First-principles data

[DFT-LDA] tetragonal Nb₂FeIr intermetallic (space group P4/mmm, #123), using the Hf₂FeIr cell parameters: average DOS within approximately ±0.2 eV of the Fermi level = 1.087 states/eV per atom, avg. Fermi velocity vF = 3.727 10⁵ m/s, spin polarisation near the Fermi level = 21.75 %, maximum spin magnetic moment on a single atom = 1.977 Bohr magnetons
[DFT (r2SCAN)] WPd4Ag (space group Pmmm): average DOS within approximately ±0.2 eV of the Fermi level = 0.493 states/eV per atom
[r²SCAN+rVV10] monoclinic WSn₂S₄Se₂ (space group C2/m, #12): average DOS within approximately ±0.2 eV of the Fermi level = 0.447 states/eV per atom
[DFT (r2SCAN)] tetragonal CaMgNiGa₂ intermetallic (space group P4/mmm, #123), P = 1.5 GPa: average DOS within approximately ±0.2 eV of the Fermi level = 0.444 states/eV per atom
[r²SCAN+rVV10] rhombohedral titanium cobalt nickel silicide Ti₂CoNiSi₂ (space group R3m, #160), +2% isotropic strain within the (0001) plane (remark: doubtful: the average over energy may be far from the value at the Fermi level itself, and can even change the other way): average DOS within approximately ±0.2 eV of the Fermi level = 0.651 states/eV per atom
[DFT (r2SCAN)] Cr5Co (space group Cmmm) (remark: doubtful): average DOS within approximately ±0.2 eV of the Fermi level = 0.523 states/eV per atom, spin polarisation near the Fermi level = 66.07 %, maximum spin magnetic moment on a single atom = 2.074 Bohr magnetons
[WC+SOC] cubic Au₃PS₄ (space group P4̄3m, #215): average DOS within approximately ±0.2 eV of the Fermi level = 0.175 states/eV per atom
[DFT (PBEsol)] W2FeB2 (space group P4/mbm): average DOS within approximately ±0.2 eV of the Fermi level = 0.501 states/eV per atom, spin polarisation near the Fermi level = -43.47 %, maximum spin magnetic moment on a single atom = 1.512 Bohr magnetons
[DFT (PBEsol)] MnP-type PdSi (space group Pnma, #62): average DOS within approximately ±0.2 eV of the Fermi level = 0.238 states/eV per atom, polycrystalline shear modulus in the Voigt-Reuss-Hill approximation = 68.62 GPa, modulus of elasticity (Hill average) = 181.6 GPa, ν_VRH = 0.323, longitudinal sound speed in the polycrystalline material = 5.847 km/s, isotropic aggregate VS = 2.988 km/s
[DFT (PBEsol)] SrNiCoSn2 (space group P4/nmm), +1% biaxial strain in the (001) plane: average DOS within approximately ±0.2 eV of the Fermi level = 0.845 states/eV per atom, strain energy per atom = 0.908 meV per atom, average in-plane stress (σxx + σyy)/2 (tensile > 0) = 0.863 GPa
[BEEF-vdW] IrCoRhAl4 (space group Amm2), -1% biaxial strain in the (001) plane: average DOS within approximately ±0.2 eV of the Fermi level = 0.423 states/eV per atom, strain energy per atom = 3.162 meV per atom, average in-plane stress (σxx + σyy)/2 (tensile > 0) = -3.483 GPa
[HSE12s+SOC] tetragonal Sc₄AsSe₃ (space group I4/mmm, #139): average DOS within approximately ±0.2 eV of the Fermi level = 0.378 states/eV per atom
[PBEsol+SOC] tetragonal Co₂CuIn intermetallic (space group P4/mmm, #123): average DOS within approximately ±0.2 eV of the Fermi level = 1.513 states/eV per atom, maximum spin magnetic moment on a single atom = 1.404 Bohr magnetons, largest single-atom μ_orb (magnitude) = 0.114 Bohr magnetons
[DFT (r2SCAN)] monoclinic lanthanum lutetium copper oxide LaLuCu₂O₅ (space group Cm, #8), +2.4% uniaxial strain parallel to [010]: average DOS within approximately ±0.2 eV of the Fermi level = 0.265 states/eV per atom, strain energy per atom = 3.747 meV per atom, σ (uniaxial, tension positive) = 3.909 GPa
[rev-vdW-DF2] I (space group I4/mmm): average DOS within approximately ±0.2 eV of the Fermi level = 0.515 states/eV per atom
[DFT (PBEsol)] tetragonal NdCuGa₃ intermetallic (space group I4mm, #107): average DOS within approximately ±0.2 eV of the Fermi level = 1.232 states/eV per atom, spin polarisation near the Fermi level = 74.35 %, maximum spin magnetic moment on a single atom = 3.056 Bohr magnetons [experimental value: ordered moment = 2.13 μB (single crystal, for Nd, 0.3 K, single-crystal neutron diffraction)]
[DFT (r2SCAN)] monoclinic Co₂Pt intermetallic (space group Cm, #8): average DOS within approximately ±0.2 eV of the Fermi level = 0.773 states/eV per atom, spin polarisation near the Fermi level = -64.51 %, maximum spin magnetic moment on a single atom = 2.010 Bohr magnetons
[WC] D022 VAl₃, +2% isotropic strain within the (110) plane: average DOS within approximately ±0.2 eV of the Fermi level = 0.262 states/eV per atom, avg. Fermi velocity vF = 1.980 10⁵ m/s, strain energy per atom = 11.57 meV per atom, average in-plane stress (σxx + σyy)/2 (tensile > 0) = 5.934 GPa
[DFT (r2SCAN)] monoclinic Au₂Cu₄Sn₃ intermetallic (space group C2/m, #12): average DOS within approximately ±0.2 eV of the Fermi level = 0.279 states/eV per atom
[DFT-LDA] trigonal hafnium titanium vanadium telluride HfTiVTe₆ (space group P3m1, #156): average DOS within approximately ±0.2 eV of the Fermi level = 0.581 states/eV per atom, spin polarisation near the Fermi level = 37.54 %, maximum spin magnetic moment on a single atom = 1.244 Bohr magnetons
[rev-vdW-DF2] trigonal AgAuNiSn intermetallic (space group P3m1, #156): average DOS within approximately ±0.2 eV of the Fermi level = 0.411 states/eV per atom, avg. Fermi velocity vF = 5.890 10⁵ m/s
[DFT-LDA] tetragonal Co₂CuAl₃ intermetallic (space group P4/mmm, #123), +0.75% isotropic strain within the (100) plane: average DOS within approximately ±0.2 eV of the Fermi level = 0.415 states/eV per atom, strain energy per atom = 1.178 meV per atom, average in-plane stress (σxx + σyy)/2 (tensile > 0) = 2.125 GPa
[DFT-LDA] orthorhombic lanthanum rhodium silicide LaRhSi₂ (space group Cmcm, #63): average DOS within approximately ±0.2 eV of the Fermi level = 0.560 states/eV per atom
[DFT (PBEsol)] AlNb2Mo (space group Fm-3m): average DOS within approximately ±0.2 eV of the Fermi level = 1.077 states/eV per atom, avg. Fermi velocity vF = 3.056 10⁵ m/s, total energy with respect to the Immm structure = 61.54 meV per atom
[r²SCAN+D3(BJ)] monoclinic NbPtSe₃Te (space group Cm, #8): average DOS within approximately ±0.2 eV of the Fermi level = 0.532 states/eV per atom
[DFT (PBEsol)] rhombohedral titanium chromium boride Ti₃CrB₄ (space group R3̄m, #166): average DOS within approximately ±0.2 eV of the Fermi level = 0.405 states/eV per atom
[DFT-LDA] Ti2Al2C3 (space group C2/m), on the lattice of Hf2Al2C3: average DOS within approximately ±0.2 eV of the Fermi level = 0.532 states/eV per atom
[DFT (r2SCAN)] monoclinic yttrium iron carbide Y₂FeC₂ (space group C2/m, #12), opposite spins on successive (100) layers: average DOS within approximately ±0.2 eV of the Fermi level = 0.409 states/eV per atom, maximum spin magnetic moment on a single atom = 1.791 Bohr magnetons
[r²SCAN+SOC] cubic scandium chromium nitride Sc₃CrN (space group Pm3̄m, #221) (remark: not the ground state): average DOS within approximately ±0.2 eV of the Fermi level = 0.522 states/eV per atom, maximum spin magnetic moment on a single atom = 4.073 Bohr magnetons, largest single-atom μ_orb (magnitude) = 0.016 Bohr magnetons
[WC] monoclinic TaWGe₂Si₂ (space group C2/m, #12), P = 2.5 GPa: average DOS within approximately ±0.2 eV of the Fermi level = 0.235 states/eV per atom
[MS2] trigonal Zr₂VSSe₅ (space group P3m1, #156): average DOS within approximately ±0.2 eV of the Fermi level = 0.278 states/eV per atom, spin polarisation near the Fermi level = 65.48 %, maximum spin magnetic moment on a single atom = 1.486 Bohr magnetons
[SOGGA] tetragonal Lu₂Fe₂O₃Se₂ (space group I4/mmm, #139): average DOS within approximately ±0.2 eV of the Fermi level = 0.529 states/eV per atom, spin polarisation near the Fermi level = -45.92 %, maximum spin magnetic moment on a single atom = 2.753 Bohr magnetons